Simulation summary

At the HSE06 level, Zr<sub>3</sub>SSe<sub>2</sub>Te<sub>3</sub> in No. 156 (on the lattice of Pt3SSe2Te3) shows a theoretical E<sub>gap</sub> of 0.00 eV. At the vdW-DF-cx level, Zr<sub>6</sub>CuBi<sub>2</sub> in No. 189 shows a N(E) within ~0.2 eV of E<sub>F</sub> of 0.828 states/eV per atom. At the r²SCAN level, RhHf in Pm-3m shows a density ρ of 13.64 g/cc, a mean NN distance of 2.813 Å, an a-axis lattice constant of 3.248 Å and an average of the 8 shortest interatomic distances from the Hf site of 2.813 Å. As measured, RhHf (Pm-3m) has a = 3.227 Å (diffraction). At the PBEsol level, Mn<sub>2</sub>Ru<sub>3</sub>Pt<sub>2</sub>Ni<sub>3</sub> in No. 123 shows a N(E) within ~0.2 eV of E<sub>F</sub> of 1.242 states/eV per atom, an electron spin polarization in an energy window around E<sub>F</sub> of 0.05 %, a G<sub>Hill</sub> of 116.4 GPa, a Young's modulus E in the Hill approximation of 290.0 GPa, a C<sub>11</sub> of 328.4 GPa and a C<sub>12</sub> of 59.40 GPa. At the BEEF-vdW level, ScTaS<sub>4</sub> in No. 10 shows a theoretical min. direct gap of 0.290 eV. According to r²SCAN+D3(BJ), W3MoSe4Te4 in Cm (+1% uniaxial strain along [100]) has an average volume per atom of 23.5 Å^3/atom. At the PET-OMat-S (machine-learned potential) level, NbW2Mo3Co7 in R3m shows a G<sub>Hill</sub> of 106.3 GPa, a Young's modulus E in the Hill approximation of 275.8 GPa, a C<sub>11</sub> of 392.9 GPa, a C<sub>12</sub> of 165.6 GPa, a C<sub>13</sub> of 130.2 GPa and a C<sub>33</sub> of 399.0 GPa. At the r²SCAN level, Li<sub>7</sub>Al in No. 2 (on the lattice of Ag7Al) shows a mean NN distance of 2.773 Å and an average of the 12 shortest interatomic distances from the Li site of 2.892 Å. At the PET-OMat-S (machine-learned potential) level, In<sub>4</sub>Se<sub>3</sub>S<sub>2</sub> in No. 12 shows a G<sub>Hill</sub> of 21.57 GPa, a Young's modulus E in the Hill approximation of 54.94 GPa, a Poisson's ratio (Hill) of 0.273, a polycrystalline P-wave velocity of 3.561 km/s, a polycrystalline transverse sound velocity of 1.988 km/s and a θ<sub>D</sub> from the mean sound velocity of 223.3 K. According to r²SCAN+rVV10, ZrNbSe<sub>3</sub>Te in No. 6 (+3% biaxial strain in the (001) plane) has an a-axis lattice constant of 6.560 Å, a lattice parameter b of 3.779 Å, a lattice parameter c of 12.55 Å, a density ρ of 5.856 g/cc, a mean NN distance of 2.679 Å and a minimum first-shell distance around Te of 2.813 Å. At the PBEsol level, Ca<sub>3</sub>NiN<sub>3</sub> in No. 63 shows a N(E) within ~0.4 eV of E<sub>F</sub> of 0.620 states/eV per atom, an electron spin polarization in an energy window around E<sub>F</sub> of -18.12 % and a largest single-site spin moment (m<sub>max</sub>) of 0.439 μ_B. According to PBEsol, CaZn<sub>2</sub>Bi<sub>2</sub> in No. 164 has a theoretical E<sub>gap</sub> of 0.00 eV. According to rev-vdW-DF2, W<sub>2</sub>MoS<sub>4</sub>Te<sub>2</sub> in No. 8 (+2% uniaxial strain along [010]) has a theoretical E<sub>gap</sub> of 0.72 eV. According to PBEsol+D3, As in No. 136 has an average volume per atom of 19.6 Å^3/atom. As measured, As (R-3m) has a volume of 21.33 Å³/atom (78 K, diffraction). According to r²SCAN+D3(BJ), CH7N7O4 in Pc has an average volume per atom of 8.9 Å^3/atom. Experimentally, it has a volume of 9.59 Å³/atom (293 K, diffraction). At the r²SCAN level, YLuIn<sub>2</sub>Al<sub>4</sub> in No. 123 shows a formation energy from the elements of -0.41 eV per atom.